* FePt (space group No. 221): GGA-PBE (remark: not the ground state) net magnetization 1.72 μ_B/atom; vs experimental value: FePt (P4/mmm): saturation moment per atom 1.7 μB (magnetization)
* Fe4PtNi5 (space group P2/m), -4.5% biaxial strain in the (100) plane: GGA-PBE net magnetization 1.39 μ_B/atom
* Mn2CoNiP2 (space group R3m), at 6 GPa: GGA-PBE net magnetization 1.17 μ_B/atom
* CoCu (space group No. 164): PW91 net magnetization 0.00 μ_B/atom
* Pb$_2$Ni$_2$CaO$_7$ (space group No. 36): r²SCAN net magnetization 0.00 μ_B/atom
* CoFeB$_2$ (space group No. 119): WC net magnetization 0.40 μ_B/atom
* Mn$_2$SrBaO$_6$ (space group No. 225): r²SCAN (remark: not the ground state) net magnetization 0.61 μ_B/atom
* BaMnO$_3$ (barium manganite) (space group No. 160), +3% biaxial strain parallel to (0001): GGA-PBEsol net magnetization 0.20 μ_B/atom
* TiMnAg$_2$F$_8$ (space group No. 82): r²SCAN net magnetization 0.42 μ_B/atom
* Fe2CuNi5 (space group Pmmm), +1% biaxial strain in the (001) plane: GGA-PBE net magnetization 1.12 μ_B/atom
* Pt$_{12}$FeMn$_3$ (space group No. 123): LDA net magnetization 1.03 μ_B/atom
* PdRuMn$_6$N$_2$ (space group No. 123), +1.5% biaxial strain parallel to (001): GGA-PBEsol (remark: doubtful) net magnetization 1.25 μ_B/atom
* Hf5CrSb9 (space group P4/n): GGA-PBE net magnetization 0.00 μ_B/atom
* NbHf$_2$VO$_8$ (space group No. 35): r²SCAN net magnetization 0.17 μ_B/atom
* Mn$_2$SrAs$_2$ (space group No. 164), -1% biaxial strain parallel to (0001): GGA-PBEsol (remark: not the ground state) net magnetization 0.94 μ_B/atom
* Zn$_3$V$_3$Li$_4$O$_{12}$ (space group No. 22): r²SCAN net magnetization 0.04 μ_B/atom
* GaTlCo$_4$Mn$_2$ (space group No. 166): WC net magnetization 1.09 μ_B/atom
* Sr2HfRuO6 (space group C2/m), +4.5% biaxial strain in the (001) plane: GGA-PBEsol net magnetization 0.20 μ_B/atom
* VFeBa$_2$O$_6$ (space group No. 25), -4.5% biaxial strain parallel to (100), zero out-of-plane strain: GGA-PBE net magnetization 0.33 μ_B/atom
* cubic SRO: GGA-PBEsol (remark: doubtful) net magnetization 0.31 μ_B/atom; vs experimental value: SrRuO3 (orthorhombic distorted perovskite (GdFeO3 type), Pnma): saturation moment per atom 0.28 μB (high-field magnetization)
* NbFeAs$_2$Cl$_2$ (space group No. 187), spins antiparallel between neighbouring (10-10) planes: r²SCAN net magnetization 0.00 μ_B/atom
* Ru$_2$LaKO$_6$ (space group No. 121), +1.5% biaxial strain parallel to (001): HSE net magnetization 0.40 μ_B/atom
* MnLiF$_3$ (space group No. 167): r²SCAN (remark: not the ground state) net magnetization 1.00 μ_B/atom
* Sn$_2$VS$_6$ (space group No. 164), uniaxial strain ε = +1.5% along [0001]: LDA net magnetization 0.11 μ_B/atom